Simulation summary

MgNb2O6 (space group Pbcn) | PBEsol | cell volume per atom 11 Å^3/atom; vs lab value: volume 11.31 Å³/atom (diffraction)
zinc blende cadmium selenide (space group F-43m) | PBE+U | compression modulus 45 GPa; vs lab value: CdSe (P63mc): bulk modulus 53.2 GPa (ultrasonics)
Mn2PCl (space group P3m1) | PBEsol (remark: not the ground state) | E_form -0.1 eV per atom
BiSbSeTe2 (space group R3m) | PBE+D3(BJ) | cell volume per atom 31 Å^3/atom
monoclinic titanium orthosilicate (TiSiO4) (space group C2), +2% biaxial strain in the (001) plane, other dimensions held | PBEsol | average in-plane stress (σxx + σyy)/2 (tensile > 0) 4.849 GPa
KAgTe (space group P4/nmm), +0.5% uniaxial strain along [100] | PBEsol | cell volume per atom 29 Å^3/atom
LiO4Br, two-dimensional crystal | revPBE | CBM depth below vacuum 4.2 eV
zinc-blende GaBi (space group F-43m) | LDA | cell volume per atom 31 Å^3/atom
rhombohedral GaVCGe (space group R3m) | RPBE | computed energy gap 0.0 eV
orthorhombic W2MoSi6 (space group C222), +1.2% biaxial strain in the (100) plane | r2SCAN | strain energy Es 6.281 meV atom⁻¹ | average in-plane stress (σxx + σyy)/2 (tensile > 0) 6.145 GPa
rhombohedral zinc germanium nitride (ZnGeN2) (space group R-3m) | PBE | elastic modulus C13 82.85 GPa | elastic modulus C33 407.2 GPa | elastic modulus C44 71.74 GPa | Poisson's ratio (Hill) 0.260 | polycrystalline P-wave velocity 7.048 km s⁻¹ | polycrystalline shear wave velocity 4.011 km s⁻¹
Ag6AsPO8 (space group P23), at 8 GPa | MACE-MPA-0 (machine-learned potential) | cell volume per atom 14 Å^3/atom
monoclinic Ba3Cr2MnO9 (space group C2) | PBE+U | largest atomic spin magnetic moment 3.050 Bohr magnetons
monoclinic ordered InSe0.25S0.75 (space group Pm) | GW (G₀W₀@PBE) | computed minimum direct energy gap 2.024 eV
diamond-cubic Ge (space group Fd-3m) | PBE | shear modulus (VRH average) 44.15 GPa | polycrystalline Young's modulus (Hill) 106.1 GPa | elastic modulus C11 103.8 GPa | elastic modulus C12 37.14 GPa | elastic modulus C44 53.26 GPa | Poisson's ratio (Hill) 0.202; vs lab value: shear modulus 54.8 GPa, Young's modulus 131.9 GPa (298 K), C11 128.9 GPa (single crystal, 300 K), C12 47.9 GPa (single crystal, 293 K, ultrasonic), C44 68.3 GPa (diamond, 298 K, ultrasound), Poisson's ratio 0.207 (isotropic average of measured elastic constants)
tetragonal ordered Zr0.5Ti0.5O2 (space group I-4m2), +2.4% uniaxial strain along [110], other dimensions held | rigid-ion Morse (force field) | strain energy Es 7.253 meV atom⁻¹ | uniaxial stress σ (positive in tension) 7.328 GPa
grattarolaite (Fe3PO7) (space group R3m), +2.4% biaxial strain in the (0001) plane | LDA+U (remark: not the ground state) | directional harmonic mean hole mass ⟨1/mh*⟩⁻¹ 2.154 m0 | largest atomic spin magnetic moment 4.292 Bohr magnetons; vs lab value: unstrained Fe3PO7 (rhombohedral, non-centrosymmetric, R3m): ordered moment 4.3 μB (powder, for Fe)
cubic LAO, +0.8% biaxial strain in the (001) plane | LDA | ρ_calc 6.696 g/cm^3 | mean nearest-neighbor separation 2.030 angstrom | shortest La–neighbor distance in the first coordination shell 2.651 angstrom | longest La bond length in the first coordination shell 2.669 angstrom | lattice strain Δd/d0 of the (001) planes -0.566 %; vs lab value: unstrained LaAlO3 (rhombohedral perovskite, R-3c): density 6.51 g/cm³
trigonal PtMoSe3Te (space group P3m1) | vdW-DF-cx | E_form -0.3 eV per atom
rhombohedral SnZnS2 (space group R3m), -1.2% biaxial strain in the (0001) plane | GLLB-SC | computed minimum direct energy gap 2.208 eV
PbHgBr4, two-dimensional crystal | rSCAN | ionization potential (IP) 7.1 eV
tetragonal ordered Mg0.5Zn0.5Cl2 (space group I4_1/amd) | PET-MAD-S 1.6 (machine-learned potential) | cell volume per atom 21 Å^3/atom
cubic MgZnIn4O8 (space group F-43m), at 9 GPa | HSE06@PBE | computed minimum direct energy gap 3.299 eV
orthorhombic NiAl2 (space group Immm), -2.4% biaxial strain in the (001) plane | RPBE | electronic DOS in a window of about ±0.2 eV centered on the Fermi energy 0.282 states/eV per atom | average vF 7.474 10⁵ m/s | strain energy Es 6.474 meV atom⁻¹ | average in-plane stress (σxx + σyy)/2 (tensile > 0) -2.690 GPa